compound  symmetry  functional  atomic volume [Å³ per atom]  measured
MgCuP  F-43m, no. 216  r²SCAN  15  -
Pd3Au7  C2/m, no. 12  r²SCAN  17  -
MgCr2Se4  Fd-3m  r²SCAN  22  -
GaAlAsP  R3m, no. 160  r²SCAN  22  -
scheelite-type ScVO4  I41/a  r2SCANh  10  ScVO4 (I41/amd): volume = 11.72 Å³/atom (diffraction)
half-Heusler LiMgSb  -  r²SCAN  24  -
Sr4Ti3O10  I4/mmm  r2SCAN+U+rVV10  13  -
Na3Ag3Sb2  R-3m  r2SCAN+rVV10  25  -
NdCu2Al  Pnma, no. 62  r²SCAN  18  -
HfPdGa2  Cmcm, no. 63  r²SCAN  16  -
MnPd  P4/mmm  revTPSS  14  volume = 14.84 Å³/atom (diffraction)
YMo16O44  P1, no. 1  r2SCAN+U  16  -